First-principles data

Formula & Space group & System & Method & Remark & Result & expt. \\
\hline
ordered Al$_{0.25}$In$_{0.75}$N & P$\bar{4}$3m, No. 215 & - & r2SCAN meta-GGA & - & mean atomic volume 14.1 Å³ per atom & - \\
Ag4 Cu2 Ni1 & I4/mmm, No. 139 & - & EAM (force field) & without LO-TO splitting & maximum zone-center phonon frequency (no LO-TO splitting) 228 cm-1 & - \\
L12 Fe$_3$Ga & Pm$\bar{3}$m, No. 221 & +3% shear, axes [001] and [110] & HSE06 hybrid DFT & - & density of states N(E) averaged over approximately E$_F$ ± 0.2 eV 0.436 states/eV per atom; spin polarization near the Fermi level -41.96 %; maximum local spin moment 3.006 μB; energy relative to the unstrained structure -3.926 meV per atom; shear component of the stress tensor 0.469 GPa & unstrained Fe3Ga (Fm-3m): ordered moment 1.5 μB (for Fe, 298 K, site A) \\
Al1 Mg1 Ni2 & P4/mmm, No. 123 & - & HISS & - & mean atomic volume 12.6 Å³ per atom & - \\
InGaP2 & R3m & - & DFT (PBEsol) & without LO-TO splitting & maximum zone-center phonon frequency (no LO-TO splitting) 365 cm-1 & InGaP2 (alloy, F-43m): highest zone-centre phonon 372 cm⁻¹ (infrared transmission) \\
ordered In$_{0.6}$Al$_{0.4}$Sb$_{0.6}$As$_{0.4}$ & R3m, No. 160 & P = 1.5 GPa & DFT-LDA & - & density of states N(E) averaged over approximately E$_F$ ± 0.2 eV 0.032 states/eV per atom & - \\
Mg3 S1 Se2 & Immm, No. 71 & +1% equibiaxial strain in (001) & r2SCAN meta-GGA & - & theoretical E$_g$ 2.68 eV & - \\
hexagonal diamond elemental silicon & - & +0.75% equibiaxial strain in (0001) & DFT-LDA & - & mean atomic volume 19.8 Å³ per atom & unstrained Si (Fd-3m): volume 20.02 Å³/atom (298 K, diffraction) \\
Hg1 Mg2 S1 Te2 & Imm2, No. 44 & - & DFT (PBEsol) & - & hole effective mass (harmonic mean over directions) 0.296 m₀; polycrystalline shear modulus in the Voigt-Reuss-Hill approximation 12.78 GPa; modulus of elasticity (Hill average) 34.84 GPa; ν (Hill average) 0.363; longitudinal sound velocity v$_l$ (polycrystalline) 3.470 km s⁻¹ & - \\
Au2 La1 Si1 Zn1 & I$\bar{4}$m2, No. 119 & - & HSE06 hybrid DFT & - & density of states N(E) averaged over approximately E$_F$ ± 0.2 eV 0.336 states/eV per atom & - \\
ordered Mg$_{0.25}$Hg$_{0.25}$Zn$_{0.5}$Te & P3m1, No. 156 & -1% equibiaxial strain in (0001) & PET-OMat-S (machine-learned potential) & without LO-TO splitting & maximum zone-center phonon frequency (no LO-TO splitting) 265 cm-1 & - \\
Cu1 Ge1 P3 Si1 & Cm, No. 8 & - & PET-OMAD-S (machine-learned potential) & - & lowest ω$_{opt}$(Γ) (< 0 if imaginary) 88.61 cm-1; orientation-averaged phonon thermal conductivity at room temperature 22.03 W/(m K); average lattice thermal conductivity of the isotopically pure crystal at room temperature 22.64 W/(m K) & - \\